First-principles data

PbZnSeTe [R3m] by rVV10 -> stiffness matrix element C33 28.85 GPa, stiffness matrix element C44 5.46 GPa
Bi2O2Te [I4/mmm] by PBEsol -> stiffness matrix element C33 104.2 GPa, stiffness matrix element C44 33.19 GPa
wurtzite AlSb [P63mc], on the lattice of GaSb by PBEsol -> stiffness matrix element C33 118.9 GPa, stiffness matrix element C44 22.01 GPa, νH 0.301, polycrystalline P-wave velocity 4.756 km s⁻¹, polycrystalline transverse sound velocity 2.538 km s⁻¹, Debye temperature from elastic wave velocities 276.4 K; vs experiment: unstrained AlSb (F-43m): Poisson's ratio 0.268 (isotropic average of measured elastic constants), longitudinal speed of sound 4.85 km/s (298 K), transverse speed of sound 2.84 km/s, Debye temperature 292 K
ScIn2GaO6 [R3] by PBE -> stiffness matrix element C33 226.1 GPa, stiffness matrix element C44 63.99 GPa, νH 0.313, polycrystalline P-wave velocity 6.471 km s⁻¹, polycrystalline transverse sound velocity 3.374 km s⁻¹, Debye temperature from elastic wave velocities 490.7 K
ZnTiCSe [R3m], in the ZnTiCS lattice by PBE -> stiffness matrix element C33 164.3 GPa, stiffness matrix element C44 11.74 GPa
GaN (gallium mononitride) [P-6m2] by rev-vdW-DF2 -> stiffness matrix element C33 29.90 GPa, stiffness matrix element C44 15.35 GPa, νH 0.282; vs experiment: GaN (wurtzite, P63mc): Poisson's ratio 0.23
TeMoO6 [P4mm] by PBEsol -> stiffness matrix element C33 369.4 GPa, stiffness matrix element C44 63.80 GPa, νH 0.247, polycrystalline P-wave velocity 8.206 km s⁻¹, polycrystalline transverse sound velocity 4.756 km s⁻¹, Debye temperature from elastic wave velocities 657.3 K
SnSi2 [I-4m2] by PBE -> stiffness matrix element C33 107.8 GPa, stiffness matrix element C44 52.64 GPa, νH 0.221, estimated Vickers hardness (empirical correlation) 6.601 GPa, polycrystalline P-wave velocity 5.650 km s⁻¹, polycrystalline transverse sound velocity 3.381 km s⁻¹
ScGaO3 [R32] by PBE -> stiffness matrix element C33 271.3 GPa, stiffness matrix element C44 69.02 GPa, νH 0.315, polycrystalline P-wave velocity 7.653 km s⁻¹, polycrystalline transverse sound velocity 3.979 km s⁻¹, Debye temperature from elastic wave velocities 595.0 K
3R-molybdenum(IV) sulfide [R3m] by PBE+D3(BJ) -> stiffness matrix element C33 58.14 GPa, stiffness matrix element C44 23.48 GPa, νH 0.205; vs experiment: C33 48.32 GPa (3-layer polytype, Raman interlayer breathing modes), C44 16.9 GPa (3-layer polytype, Raman interlayer shear modes)
rhombohedral bismuth triselenide [R-3m] by PBE+D3(BJ) -> stiffness matrix element C33 44.21 GPa, stiffness matrix element C44 27.92 GPa
ordered In0.5Al0.5BN2 [P-4m2] by PBEsol -> stiffness matrix element C33 467.3 GPa, stiffness matrix element C44 149.4 GPa, νH 0.259, polycrystalline P-wave velocity 9.201 km s⁻¹, polycrystalline transverse sound velocity 5.250 km s⁻¹, Debye temperature from elastic wave velocities 836.1 K